Q: What does DFT-r2SCAN give for Nb2V4O9 (P3c1)?
A: The G-modulus is 85 GPa and the modulus of elasticity is 220 GPa.

Q: What does r²SCAN+rVV10 give for the mercury molybdenum selenide HgMoSe2 (R3m, No. 160)?
A: The G-modulus is 19 GPa and the modulus of elasticity is 51 GPa.

In the lab, Ti3Al (P63/mmc) shows a shear modulus of 59 GPa and a Young's modulus of 144.7 GPa.
Task: estimate the DFT-r2SCAN result for Ti3Al intermetallic (P6_3/mmc, No. 194).
Answer: G-modulus 65 GPa and modulus of elasticity 165 GPa

Q: What does DFT-r2SCAN give for the sodium niobium fluoride NaNbF6 (Fm-3m, No. 225)?
A: The G-modulus is 11 GPa and the modulus of elasticity is 29 GPa.